DFT results

Rb2Au6P2IBr in P3m1, 1 + 1 superlattice / PBEsol / mean atomic volume 29.7 Å³ per atom
CuHgLi2Sb2 in P3m1, 3 + 3 superlattice / PBEsol / electronic density of states near the Fermi level (within about 0.4 eV) 0.296 states/eV per atom
Co2NiPtSi4 in Pmm2, 1 + 1 superlattice / PBEsol / formation energy per atom -0.56 eV/atom
BSi2Ta3Ti3 in P31m, 2 + 2 superlattice / PBE / mean atomic volume 15.1 Å³ per atom
BiCaLa in I4/mmm, 1 + 1 superlattice / PBEsol / density 6.627 g/cc / average nearest-neighbor distance ⟨dNN⟩ 3.302 Å / cell parameter a 4.720 Å / lattice parameter c 17.45 Å / mean nearest-neighbour (NN) distance of lanthanum for a coordination number of 5 3.399 Å / mean nearest-neighbour (NN) distance of calcium for a coordination number of 5 3.322 Å
GaPV2 in P63/mmc / PBE / formation energy per atom -0.41 eV/atom
Ba2BrClF2 in P21/m, 2 + 2 superlattice / PET-MAD-S 1.6 (machine-learned potential) / GH 19.11 GPa / Hill Young's modulus EH 49.72 GPa / Voigt-Reuss-Hill Poisson ratio ν_VRH 0.301 / polycrystalline P-wave velocity 3.724 km/s / polycrystalline transverse sound velocity 1.988 km/s / θD from the mean sound velocity 227.6 K
SnGeSe2 in Cm / GW (G0W0@PBE) / computed VBM–CBM gap 0.24 eV
S2Se2SnZr in Cmmm, 1 + 1 superlattice / PBE (remark: doubtful: it includes the strain energy of another functional's geometry) / formation energy per atom -0.74 eV/atom
Br2Ni, freestanding sheet, two layers, turned 180°, Br over Br / PBE / electron affinity (EA) 5.15 eV
Bi2GeTe4, freestanding sheet, two layers, parallel, Te over Te / LDA / computed smallest direct gap 0.936 eV
ordered In0.5Ga0.5S, freestanding sheet, two layers, turned 180°, S over S / r²SCAN+D3(BJ) / computed VBM–CBM gap 1.91 eV
Be2GeNbSiY in P3m1, 1 + 1 superlattice / PBE / density 5.432 g/cc / average nearest-neighbor distance ⟨dNN⟩ 2.390 Å / cell parameter a 3.766 Å / lattice parameter c 7.481 Å / mean nearest-neighbour (NN) distance of silicon for a coordination number of 3 2.177 Å / mean nearest-neighbour (NN) distance of germanium for a coordination number of 3 2.184 Å
AgAuNbSc2Ta in Cm, 1 + 1 superlattice / PBE / formation energy per atom -0.10 eV/atom
HfZrSe2Te2 in C2/m, 2 + 2 superlattice / r²SCAN+D3(BJ)-ATM / electronic density of states near the Fermi level (within about 0.4 eV) 0.169 states/eV per atom
NbSe2, sheet / PBE+D3(BJ) / formation energy per atom -0.73 eV/atom
Cr2Se2Te, freestanding sheet, two layers, parallel, Te over a deeper Se / LDA (remark: doubtful) / WF 5.37 eV
GaInSeTe, freestanding sheet, two layers, parallel, Se over Te / PBE+D4 (remark: doubtful) / electron affinity (EA) 3.71 eV
Ge3S2SnTe2 in Pm / r²SCAN+rVV10 / hole eff. mass (directional harmonic avg.) 0.779 m₀
C2TaV in P-6m2 / SevenNet-l3i5 (machine-learned potential) / mean atomic volume 10.5 Å³ per atom
ordered Sn0.25Si0.375Ge0.375 in Pm, 1 + 1 superlattice / SevenNet-l3i5 (machine-learned potential) / GH 26.84 GPa / Hill Young's modulus EH 70.43 GPa / highest zone-center phonon frequency of the computed cell 422.8 cm⁻¹
L12-ordered Fe3Pt / LDA / electronic density of states near the Fermi level (within about 0.4 eV) 1.468 states/eV per atom / spin polarization P close to the Fermi level -7.00 % / maximum site-projected spin moment 2.403 Bohr magnetons [measured: ordered moment = 2.7 μB (for Fe)]
CdMg2O4Zn in P-4m2, 1 + 1 superlattice / PBEsol / average ε∞ 4.207 / n_avg (long-wavelength limit, mean over directions) 2.051
CaLa in P4/nmm, 2 + 2 superlattice / PBEsol / electronic density of states near the Fermi level (within about 0.4 eV) 1.337 states/eV per atom / unscreened plasma energy averaged over polarisation directions 3.471 eV / in-plane Drude plasma frequency 3.836 eV / Drude plasma frequency for light polarized along c 2.593 eV / direction-averaged ρλ 15.07 10⁻¹⁶ Ω m² / (ρλ)_ab 12.55 10⁻¹⁶ Ω m²